ZrNbC2 (R-3m), neutral C-site vacancy, 28-atom cell, chemical potentials of the pure elements by GGA-PBEsol -> formation enthalpy 0.51 eV
hcp Ni (P63/mmc) by SevenNet-0 (machine-learned potential) -> mean atomic volume 10.8 Å3/atom [experimental value: Ni (Fm-3m): volume 10.94 Å³/atom (293 K, diffraction)]
zinc silicon nitride (ZnSiN2) (R3m), (11-20) surface, t_film = 4.6 Å by GGA-PBEsol -> EA 4.56 eV
GaAl2N3 (Cm) by HSE06@PBE -> calculated largest gap near EF 4.466 eV, calculated energy gap between occupied and unoccupied states 4.466 eV [experimental value: GaAl2N3 (alloy, P63mc): band gap 4.87 eV (film, optical transmittance and reflectance)]
ordered TaS0.5Se1.5 (R3m) by PBE+D3(BJ) -> calculated band-gap energy 0.00 eV
Fe2CoNi (Cmcm), (001) surface, t_film = 8.1 Å by GGA-PBEsol -> mean nearest-neighbor separation 2.375 Å, film thickness (nucleus to nucleus) 6.260 Å, minimum nearest-neighbour distance 2.342 Å
face-centered cubic platinum by LAK (remark: doubtful) -> DOS near EF (about ±0.4 eV) 1.406 states/eV per atom
NaLiS (F-43m) by GGA-PBE -> mean atomic volume 20.0 Å3/atom
holmium nitride (HoN) (Fm-3m), (001) surface, t_film = 4.8 Å by GGA-PBEsol -> EA 2.39 eV
ordered BaZr0.5Hf0.25Ti0.25O3 (I4mm), N substituting for O (site 5 of 5), N doping level: 8.33% by r2SCAN meta-GGA -> cell parameter a 8.261 Å, c-axis length 8.496 Å, ⟨dNN⟩ (dopant site, 2-fold coordination) 2.163 Å, relative variation of the volume per atom 1.823 %
HfSiO4 (I41/amd), (110) surface, 9.4 Å film by GGA-PBE -> γ_surf 1.20 J/m2
stishovite (silica), (100) surface, t_film = 12.6 Å by GGA-PBE -> EA 3.84 eV [experimental value: SiO2 (amorphous): electron affinity 0.9 eV (300 K, approximate)]
HfZrSi4 (Amm2), (010) surface, 3.7 Å film by GGA-PBE -> γ_surf 1.87 J/m2
LiMg7 (P-6m2), Zr substituting for Li, Zr doping level: 11.1% by r2SCAN+D3(BJ) -> DOS near EF (about ±0.4 eV) 0.367 states/eV per atom
ordered In0.25Ga0.25Al0.5Sb (I-42m), neutral Ga-on-Al antisite defect, 32-atom cell, chemical potentials of the pure elements by PET-MAD-S 1.6 (machine-learned potential) -> formation enthalpy 0.07 eV
monoclinic lithium zirconate (C2/c), (010) surface, t_film = 4.5 Å by GGA-PBE -> EA 2.96 eV
hafnium diselenide (HfSe2) (P21/c), (001) surface, t_film = 9.7 Å by GGA-PBE (remark: doubtful: it includes the strain energy of another functional's geometry) -> γ_surf 0.60 J/m2
C11b tungsten disilicide, Ta substituting for W, biaxial ε∥ = -0.5% on (001), doping level 1/9 by GGA-PBE (remark: doubtful: it includes the strain energy of another functional's geometry) -> ΔE_sub -0.17 eV
Al2NP (R3m), (11-20) surface, t_film = 5.2 Å by HSE06 hybrid DFT -> calculated direct gap Eg,dir 1.695 eV
MnB2 (P6/mmm) by GGA-PBE (remark: not the ground state) -> cell parameter a 2.985 Å, c-axis length 2.935 Å, D_calc 5.614 g/cm^3, mean nearest-neighbor separation 1.903 Å, average distance d_avg from Mn to the 12 nearest atoms 2.263 Å [experimental value: a = 3.008 Å (C32), density 5.3 g/cm³]
rock-salt InAs (Fm-3m) by GGA-PBE -> mean atomic volume 23.8 Å3/atom [experimental value: InAs (F-43m): volume 27.79 Å³/atom (diffraction)]
Ti2VSnS4Se4, 2D form by GGA-PBEsol -> mean nearest-neighbor separation 2.449 Å, vertical distance between the top and bottom atoms 3.184 Å, cell parameter a 7.008 Å, lattice parameter b 12.01 Å, average distance d_avg from Sn to the 6 nearest atoms 2.623 Å, average distance d_avg from V to the 6 nearest atoms 2.463 Å
InGa2Al3As6 (Cm) by GFN1-xTB (tight binding) -> mean atomic volume 23.0 Å3/atom
cadmium indate (CdIn2O4) (I41/amd), Si substituting for In, substituted fraction x = 1/8 by GGA-PBE -> cell parameter a 6.528 Å, c-axis length 9.214 Å, ⟨dNN⟩ (dopant site, 6-fold coordination) 1.871 Å, relative variation of the volume per atom -3.358 %
Mg3NiC4 (Immm) by GGA-PBEsol -> cell parameter a 3.316 Å, lattice parameter b 4.323 Å, c-axis length 11.73 Å, D_calc 3.549 g/cm^3, mean nearest-neighbor separation 1.809 Å, minimum nearest-neighbour distance 1.364 Å
ordered Cd0.5Hg0.5S (P3m1), (11-20) surface, t_film = 4.2 Å by PW91 -> EA 4.00 eV
hcp germanium (P63/mmc), (0001) surface, t_film = 12.5 Å by DFT-LDA -> electron work function 4.42 eV [experimental value: Ge (Fd-3m): work function 4.62 eV (photoelectric threshold)]
Ag5SnPbO6 (P312), neutral O vacancy, 26-atom cell, from the pure elements by r2SCAN+rVV10 (remark: doubtful: it includes the strain energy of another functional's geometry) -> formation enthalpy 2.07 eV
GeBiSbTe4 (R3m), 2D form, 1L by r2SCAN+rVV10 -> calculated band-gap energy 0.62 eV [experimental value: bulk GeBiSbTe4 (trigonal, R-3m): band gap 0.2 eV]
SnGeS2Se2 (Cm) by PBE+D3(BJ) -> mean atomic volume 22.5 Å3/atom
VBrCl (Cm), S substituting for Br, substituted fraction x = 1/12 by PBE0 -> calculated largest gap near EF 2.217 eV, calculated energy gap between occupied and unoccupied states 1.948 eV, net spin magnetic moment per cell 1 μ_B, maximum atom-resolved spin moment 2.463 μ_B
ordered GaAs0.875Sb0.125 (Cm), Zn substituting for Ga (site 4 of 8), substituted fraction x = 1/24 by GGA-PBEsol -> calculated energy gap between occupied and unoccupied states 0.000 eV